Simulation summary

layered LiCoO2, +3% uniaxial strain along [0001] by LDA => V/N 7.7 Å^3/atom; vs measured: unstrained LiCoO2 (R-3m): volume 8.04 Å³/atom (298 K, diffraction)
LiBiO2 (space group R-3m) by PBE0@PBE => calculated minimum vertical band gap 3.129 eV
Ba2AlTaSe6 (space group P4/mmm) by LDA => density of electronic states g(E) within roughly 0.2 eV on either side of the Fermi level 0.241 states/eV per atom
ilmenite-type MnSnO3 by r2SCAN (remark: doubtful) => calculated VBM–CBM gap 0.96 eV